[revPBE] CGaGeV [P3m1], at a pressure of 1.5 GPa (remark: doubtful): total magnetic moment per atom = 0.19 μ_B/atom
[AM05] Hg₄SSe₂Te [P3m1] (remark: doubtful: it includes the strain energy of another functional's geometry): formation energy from the elements = -0.25 eV per atom
[GGA-PBE] lithium tantalum oxide LiTaO₃ [Pnma]: ΔE relative to R3c = 108.7 meV atom⁻¹
[rev-vdW-DF2] nickel oxide NiO [Fm-3m] (remark: not the ground state): volume per atom = 8.9 Å3/atom [lab value: volume = 9.11 Å³/atom (diffraction)]
[GGA-PBEsol] ClCu₃S₃Te [R3m], +3% biaxial (0001) strain at constant perpendicular cell length (remark: doubtful): εs = 14.2
[GGA-PBEsol] Bi₄INO₄ [C2/m]: cell parameter a = 12.07 Å, b lattice parameter = 3.634 Å, lattice constant c = 8.601 Å, D_calc = 9.356 g/cc, average nearest-neighbor distance = 2.331 Å, β (conventional cell) = 101.7 °
[GGA-PBEsol] CoCuAl4O8 [F-43m]: formation energy from the elements = -2.37 eV per atom
[DFT-LDA] potassium bismuth hafnium oxide KBiHf₂O₆ [Fm-3m] (remark: doubtful): hole effective mass (harmonic mean over directions) = 1.500 m0
[SevenNet-l3i5 (machine-learned potential)] NaAg2NbS4 [I-42m]: bulk elastic modulus = 35 GPa
[GGA-PBEsol] cesium lithium gallium iodide Cs₂LiGaI₆ [P4/mmm]: volume per atom = 38.3 Å3/atom
[PET-MAD-S 1.6 (machine-learned potential)] MgHgSe2 [R3m] (remark: without LO-TO splitting): highest-frequency Γ mode without LO–TO splitting = 279 cm⁻¹
[HSE06@PBE] B2 IRb: calculated direct band gap = 4.577 eV [lab value: IRb (rocksalt, Fm-3m): band gap = 6.1 eV]
[DFT-LDA] W3MoS4Te4 [Pm]: DOS near EF (about ±0.4 eV) = 0.325 states/eV per atom
[WC] barium strontium titanium oxide BaSrTi₂O₆ [Fm-3m], (001) in-plane biaxial strain of -1.5%: E_strained − E_unstrained = 6.781 meV atom⁻¹, mean in-plane stress (negative in compression) = -6.100 GPa
[SevenNet-l3i5 (machine-learned potential)] cubic antiperovskite Cu₃NPd, (110) in-plane biaxial strain of -1.5%: E_strained − E_unstrained = 3.193 meV atom⁻¹, mean in-plane stress (negative in compression) = -2.922 GPa
[GGA-PBE] scandium aluminum nitride Sc₅AlN₆ [P31m] (remark: doubtful): εs = 25.4
[optB88-vdW] B₃CTi₄ [Pm], +2.4% biaxial (001) strain at constant perpendicular cell length: DOS near EF (about ±0.2 eV) = 0.501 states/eV per atom
[r²SCAN] AuPdZn2 [Fm-3m]: bulk elastic modulus = 149 GPa
[GFN1-xTB (tight binding)] cubic InP [F-43m], -1.5% strain applied along the [110] axis: E_strained − E_unstrained = 1.343 meV atom⁻¹, applied uniaxial stress (σ > 0 for tension) = -1.091 GPa
[revPBE] FeCo2Te4 [C2/m]: calculated band gap = 0.00 eV
[SevenNet-l3i5 (machine-learned potential)] O₆PtSr₂Te [I4/m], (100) in-plane biaxial strain of +1.5%: E_strained − E_unstrained = 3.556 meV atom⁻¹, mean in-plane stress (negative in compression) = 2.676 GPa
[vdW-DF2] GeSi2O6 [C2], -4.5% biaxial strain in the (001) plane, other dimensions held (remark: doubtful): hole effective mass (harmonic mean over directions) = 2.551 m0
[SCAN] TiMoCSi [R3m]: calculated band gap = 0.00 eV
[GGA-PBEsol] HfTaNb2N4 [P-6m2], P-6m2 order with 20% unlike pairs: calculated band gap = 0.00 eV